Calculations on YScO3 in Pm-3m with SevenNet-0 (machine-learned potential) yield a V/N of 13.0 Å³/atom.
Calculations on TiSi2N4 in Cc with GFN1-xTB (tight binding) yield a V/N of 10.4 Å³/atom.
With PBE, we obtain for ZnMg3O4 in No. 215 a V/N of 12.2 Å³/atom.
Calculations on CuCr2O4 in Fd-3m (+0.75% biaxial strain in the (111) plane) with PET-OMat-S (machine-learned potential) yield a V/N of 10.9 Å³/atom. Experiment gives unstrained CuCr2O4 (I41/amd) a volume of 10.10 Å³/atom (293 K, diffraction).
Calculations on TaTiSr2O6 in No. 87 with PBEsol yield a V/N of 12.4 Å³/atom.
Calculations on VTi3Si2Ge2 in No. 47 with PBEsol yield a V/N of 14.5 Å³/atom.
With PBE, we obtain for Fe4Ho3Ge4 in No. 71 a V/N of 17.1 Å³/atom.
Calculations on NbRuSr2O6 in No. 123 (biaxial ε∥ = -3%, (001) plane) with PBE yield a V/N of 12.4 Å³/atom.
Calculations on tetragonal PbTiO3 in P4mm (+2% biaxial strain in the (001) plane) with PBEsol yield a V/N of 12.6 Å³/atom. When unstrained PbTiO3 (P4mm) is measured, the volume is 12.66 Å³/atom (90 K, diffraction).
Calculations on GeSiC2 in No. 187 with rVV10 yield a V/N of 15.7 Å³/atom.
Calculations on Sn4CGe3 in No. 38 with PBE yield a V/N of 26.6 Å³/atom.
With PET-OMat-S (machine-learned potential), we obtain for Cr2TiGe6 in No. 21 a V/N of 14.8 Å³/atom.
With LDA, we obtain for HAsTe3 in No. 148 a V/N of 23.0 Å³/atom.
Calculations on AlScGaInO6 in No. 146 with CHGNet 0.3.0 (machine-learned potential) yield a V/N of 10.9 Å³/atom.
With PET-OMAD-S (machine-learned potential), we obtain for B3 silver monobromide a V/N of 28.9 Å³/atom. In the lab, AgBr (Fm-3m) shows a volume of 24.07 Å³/atom (diffraction).
Calculations on ZnRu2Sr6O12 in No. 12 with PET-OMat-S+D3(BJ) (machine-learned potential) yield a V/N of 14.0 Å³/atom.